DFT results

Q: What does DFT (PBEsol) give for monoclinic NiPtHf2Si2 [P2_1/m]?
A: The average volume per atom is 15.0 A^3/atom.

Task: estimate the PET-OMat-S (machine-learned potential) result for orthorhombic NbHfSi2 [Pmmm].
Answer: average volume per atom 16.8 A^3/atom

Q: What does rev-vdW-DF2 give for hexagonal ReWS4 [P-6m2] (at 3 GPa)?
A: The average volume per atom is 16.8 A^3/atom.

Q: What does PET-OMat-S (machine-learned potential) give for alpha-SnCsBr3 (-2% uniaxial strain along [110])?
A: The average volume per atom is 40.9 A^3/atom.

Task: estimate the MACE-MPA-0 (machine-learned potential) result for tetragonal CdMgSe2 [I-42d].
Answer: average volume per atom 28.6 A^3/atom

Task: estimate the AM05 result for orthorhombic Zn2CuNi [Pmmm] (+2.4% biaxial strain in the (010) plane).
Answer: average volume per atom 12.0 A^3/atom

Q: What does PET-OMat-S (machine-learned potential) give for RuCoSi4 [P4/mmm]?
A: The average volume per atom is 14.1 A^3/atom.

Task: estimate the PET-OMat-S (machine-learned potential) result for cubic VNaKF6 [F-43m].
Answer: average volume per atom 16.4 A^3/atom

Q: What does GFN1-xTB (tight binding) give for tetragonal Sn3Si [P-4m2] (-0.8% uniaxial strain along [110])?
A: The average volume per atom is 30.6 A^3/atom.

Task: estimate the DFT (PBE) result for NaLaHf2O6 [I-42m] (-1% biaxial strain in the (110) plane).
Answer: average volume per atom 13.3 A^3/atom

Task: estimate the DFT (PBEsol) result for cubic TiHfLaNaO6 [F-43m].
Answer: average volume per atom 12.4 A^3/atom

Task: estimate the PET-OMat-S (machine-learned potential) result for Na2WO4 [Cmcm].
Answer: average volume per atom 16.0 A^3/atom
In the lab, Na2WO4 (Fd-3m) shows a volume of 13.59 Å³/atom (298 K, diffraction).

Q: What does SevenNet-l3i5+D3(BJ) (machine-learned potential) give for trigonal Hg3CdS2Se2 [P3m1] (at 8 GPa)?
A: The average volume per atom is 24.5 A^3/atom.

Task: estimate the MACE-MPA-0 (machine-learned potential) result for tetragonal perovskite TiPbO3 (-2% biaxial strain in the (110) plane).
Answer: average volume per atom 14.0 A^3/atom
Experimentally, unstrained TiPbO3 (P4mm) has a volume of 12.68 Å³/atom (298 K, diffraction).

Task: estimate the MACE-MPA-0 (machine-learned potential) result for NaCl-type SnS.
Answer: average volume per atom 25.1 A^3/atom
In the lab, it shows a volume of 24.39 Å³/atom (diffraction).

Task: estimate the optB88-vdW result for trigonal PbSiP2 [P3m1].
Answer: average volume per atom 27.1 A^3/atom

Q: What does PET-OMAD-S (machine-learned potential) give for rhombohedral V2O3 [R-3m]?
A: The average volume per atom is 18.0 A^3/atom.
Experiment gives V2O3 (R-3c) a volume of 9.88 Å³/atom (diffraction).

Q: What does MACE-MPA-0 (machine-learned potential) give for tetragonal TaAs [I4_1md] (-0.5% biaxial strain in the (001) plane)?
A: The average volume per atom is 17.4 A^3/atom.

Q: What does SevenNet-l3i5 (machine-learned potential) give for MgTi2O4 [Fd-3m]?
A: The average volume per atom is 11.1 A^3/atom.

Task: estimate the DFT (PBEsol) result for trigonal TiZrHfN3 [P3m1] (-1.5% biaxial strain in the (0001) plane).
Answer: average volume per atom 10.7 A^3/atom

Task: estimate the DFT (PBEsol) result for orthorhombic SnAu2S3 [Imm2].
Answer: average volume per atom 23.1 A^3/atom

Task: estimate the DFT (PBE) result for rhombohedral HfSnZn2O6 [R3].
Answer: average volume per atom 11.8 A^3/atom

Q: What does SevenNet-l3i5 (machine-learned potential) give for monoclinic GeSiO4 [C2] (+0.8% biaxial strain in the (001) plane)?
A: The average volume per atom is 16.5 A^3/atom.

Task: estimate the PET-OMat-S (machine-learned potential) result for trigonal TaAsSi [P3_212].
Answer: average volume per atom 15.8 A^3/atom
When TaAsSi (P4/nmm) is measured, the volume is 16.03 Å³/atom (diffraction).

Task: estimate the SevenNet-l3i5 (machine-learned potential) result for Cs2HgGeBr6 [P4/mmm] (-2% biaxial strain in the (001) plane).
Answer: average volume per atom 35.5 A^3/atom

Task: estimate the DFT (PBE) result for hcp Ni [P6_3/mmc].
Answer: average volume per atom 10.9 A^3/atom
Experiment gives Ni (Fm-3m) a volume of 10.94 Å³/atom (diffraction).

Q: What does DFT (PBEsol) give for trigonal CuAl2 [P-3m1]?
A: The average volume per atom is 14.4 A^3/atom.
Experiment gives CuAl2 (I4/mcm) a volume of 14.96 Å³/atom (diffraction).

Task: estimate the PET-OMat-S (machine-learned potential) result for tetragonal HgMn2Te3 [I-4m2] (remark: not the ground state).
Answer: average volume per atom 33.5 A^3/atom

Q: What does SCAN give for wurtzite GaN [P63mc]?
A: The average volume per atom is 11.4 A^3/atom.
As measured, GaN (P63mc) has a volume of 11.52 Å³/atom (diffraction).

Task: estimate the DFT (PBEsol) result for hexagonal Pb6SiO8 [P6_3mc].
Answer: average volume per atom 19.7 A^3/atom

Q: What does r2SCAN+SOC give for cubic AlSb?
A: The average volume per atom is 29.6 A^3/atom.
Measurements on it find a volume of 28.86 Å³/atom (diffraction).

Q: What does r2SCAN meta-GGA give for orthorhombic TaTi2ZrSi8 [Pmm2]?
A: The average volume per atom is 15.0 A^3/atom.